compound, symmetry, method, incompressibility [GPa], observed
orthorhombic Ti₂Al₅NaO₁₂, Pbam, r2SCAN, 174, -
cubic ordered Ba₀.₅Sr₀.₅Hf₀.₅Zr₀.₅O₃, F4̄3m, r²SCAN+rVV10, 169, -
VBO4, I-4, r²SCAN+rVV10, 22, -
orthorhombic PdSc₂S, Cmcm, r²SCAN+rVV10, 111, -
rhombohedral Mo₂VTi₂, R3̄m, r²SCAN+rVV10, 176, -
trigonal Ta₂Mn₄O₉, P3̄c1, r²SCAN+U, 159, "bulk modulus = 153.3 GPa (powder, high-pressure synchrotron XRD)"
orthorhombic Cr₂Mg₃O₇, Cmc2₁, r²SCAN+U, 188, -
rhombohedral AlSbB₂O₆, R3̄, r2SCAN, 175, -